Computed values

Crystal & Symmetry & System & Theory & Remark & Result & experimental value \\
\hline
trigonal B$_3$BiAsSb(11$\bar{2}$0) & P3m1, No. 156 & 5.5 Å film & PBEsol & - & surface energy σ 1.09 J/m^2 & - \\
B1 rubidium chloride(001) & - & 16.7 Å film & HSE06@PBE & - & computed E$_{gap}$ 6.03 eV & bulk RbCl (NaCl structure, Fm-3m): band gap = 8.5 eV \\
wurtzite tin carbide(10$\bar{1}$0) & - & 15.4 Å film, hydrogen-capped & r²SCAN & - & electron affinity (EA) 2.82 eV & - \\
orthorhombic ordered NiGe$_{0.5}$Si$_{0.5}$ & Pmn2$_1$, No. 31 & - & PBE & without LO-TO splitting & highest phonon wavenumber at q = 0 (without LO–TO splitting) 379 cm-1 & - \\
2H-aluminum nitride & - & C-for-N substitution (C$_\text{N}$), 1 in 18 & PW91 & - & largest local magnetic moment (spin contribution) 0.431 μ_B & - \\
monoclinic Li$_3$Ga$_2$AlO$_6$(100) & C2/m, No. 12 & 12.9 Å film & LDA & - & electron affinity (EA) 3.33 eV & - \\
rock-salt lead(II) selenide(001) & - & 18.3 Å film & PBEsol & - & IP 4.44 eV & - \\
MgCuSn & F-43m & (110) surface, 10.9 Å film & PBEsol & - & mean nearest-neighbour (NN) spacing 2.631 Å; geometric slab thickness excluding atomic radii 8.784 Å; shortest interatomic contact 2.587 Å & - \\
Li3Zr2Ir3B & R3m & - & PBEsol & doubtful & density of states N(E) averaged over approximately E$_F$ ± 0.4 eV 0.485 states/eV per atom & - \\
orthorhombic ordered Hf$_{0.5}$Zr$_{0.5}$O$_2$ & Cmmm, No. 65 & neutral Zr monovacancy (V$_\text{Zr}$), 24-atom cell & PBEsol & - & cell spin magnetic moment 3.93 μ_B; largest local magnetic moment (spin contribution) 0.755 μ_B & - \\
scotlandite (lead(II) sulfite) & - & (010) face, 8.0 Å film & HSE06@PBE & - & computed E$_{gap}$ 3.72 eV & - \\
wurtzite HgS & P63mc & (10-10) surface, 10.8 Å film & WC & - & surface energy σ 0.28 J/m^2 & - \\
Li2TiF6 & P42/mnm & - & PBE & - & enthalpy of formation -3.25 eV/atom & - \\
monoclinic YSc$_5$N$_6$ & C2/m, No. 12 & - & PBE & - & mean atomic volume 12.0 Å^3/atom & - \\
PdTeSe & P3m1 & - & PBEsol & - & density of states N(E) averaged over approximately E$_F$ ± 0.2 eV 0.443 states/eV per atom; average Fermi velocity 6.170 10⁵ m/s & - \\
NiCuSb2 & P-3m1 & - & PET-OMat-S (machine-learned potential) & - & mean atomic volume 18.7 Å^3/atom & volume = 18.26 Å³/atom (diffraction) \\
CrSBr & Pmmn & - & LDA & - & mean atomic volume 20.9 Å^3/atom & - \\
orthorhombic platinum silicide(010) & Pnma, No. 62 & 7.2 Å film & r²SCAN & doubtful: it includes the strain energy of another functional's geometry & surface energy σ 1.59 J/m^2 & - \\
orthorhombic Mo₃ReS₈ & Pmm2 & - & LDA & doubtful: it includes the strain energy of another functional's geometry & enthalpy of formation -0.93 eV/atom & - \\
pyrite palladium diselenide & - & - & PBE & - & density of states N(E) averaged over approximately E$_F$ ± 0.4 eV 0.549 states/eV per atom & - \\
tetragonal tungsten disilicide & I4/mmm, No. 139 & - & PBE & - & density of states N(E) averaged over approximately E$_F$ ± 0.4 eV 0.138 states/eV per atom & - \\
cubic ordered Sn$_{0.875}$Si$_{0.125}$ & P$\bar{4}$3m, No. 215 & C-for-Si substitution (C$_\text{Si}$), 1 in 4 & PBEsol & - & substitution energy 2.65 eV & - \\
Zr2N & P42/mnm & (001) surface, 4.9 Å film & PBEsol & - & work function 3.43 eV & - \\
triclinic Cd$_8$Zn$_4$Se$_5$S$_3$Te$_4$ & P1, No. 1 & - & PBEsol & - & hole effective mass m$_h$* harmonically averaged over directions 0.216 m0; energy of mixing ΔE$_{mix}$ (reference states: Cd$_2$ZnSe$_2$Te and Cd$_2$ZnS$_2$Te, both in space group Cm) -2.246 meV per atom & - \\
SnSi4C5 & R3m & neutral Cu interstitial, 40-atom cell, from the pure elements & r²SCAN & - & formation energy 5.48 eV & - \\
monoclinic NbMoS$_4$ & Cm, No. 8 & 2D form, 1 layer & optB88-vdW & - & density of states N(E) averaged over approximately E$_F$ ± 0.2 eV 0.500 states/eV per atom & - \\
TiTaGe2Si2 & C2 & - & PET-MAD-S 1.6 (machine-learned potential) & - & bulk modulus K 144 GPa & - \\
Rh2O3(II)-type indium(III) oxide & - & - & MACE-MPA-0 (machine-learned potential) & - & mean atomic volume 12.8 Å^3/atom & In2O3 (R-3c): volume = 12.61 Å³/atom (diffraction) \\
rhombohedral ordered Mg$_{0.5}$Zn$_{0.5}$O(11$\bar{2}$0) & R3m, No. 160 & 6.5 Å film & PBE & - & IP 5.60 eV & - \\
rhombohedral SnSb$_2$Se$_2$Te$_2$ & R3m, No. 160 & - & SevenNet-l3i5+D3(BJ) (machine-learned potential) & - & elastic stiffness c44 25.07 GPa; Poisson's ratio from the Hill-averaged bulk and shear moduli 0.328 & - \\
tetragonal ZrSi$_5$N$_8$ & I$\bar{4}$, No. 82 & neutral N self-interstitial (N$_\text{i}$), 28-atom cell, from the pure elements & r²SCAN & doubtful: it includes the strain energy of another functional's geometry & formation energy 2.40 eV & - \\
full-Heusler TiAlRu$_2$(110) & - & 6.4 Å film & r²SCAN & - & density of states N(E) averaged over approximately E$_F$ ± 0.2 eV 0.592 states/eV per atom & - \\